Calculated properties

Q: What does PBEsol give for CuCo$_3$NbTa (R3m, No. 160)?
A: The volume per atom is 12.5 Å^3/atom.

Q: What does PBEsol give for chalcopyrite InLiTe$_2$ (I$\bar{4}$2d, No. 122)?
A: The volume per atom is 32.4 Å^3/atom.

Task: estimate the r2SCAN+D3(BJ) result for Janus SnSSe (+1% uniaxial strain along [11-20]).
Answer: volume per atom 24.7 Å^3/atom

Q: What does HSE06+D3(BJ) give for alpha-As$_2$Te$_3$?
A: The volume per atom is 26.5 Å^3/atom.
Experiment gives As2Te3 (C2/m) a volume of 28.25 Å³/atom (diffraction).

Q: What does MS1 give for ordered Ba$_{0.5}$Sr$_{1.5}$MgSbAs (Cm, No. 8)?
A: The volume per atom is 33.0 Å^3/atom.

Q: What does SCAN+rVV10 give for TeSe$_3$O$_8$ (Ama2, No. 40)?
A: The volume per atom is 14.7 Å^3/atom.

Q: What does CAM-B3LYP give for CdSiPBi (I2$_1$2$_1$2$_1$, No. 24)?
A: The volume per atom is 26.8 Å^3/atom.

Task: estimate the optPBE-vdW result for AlPtNb$_6$ (Pm$\bar{3}$, No. 200).
Answer: volume per atom 17.6 Å^3/atom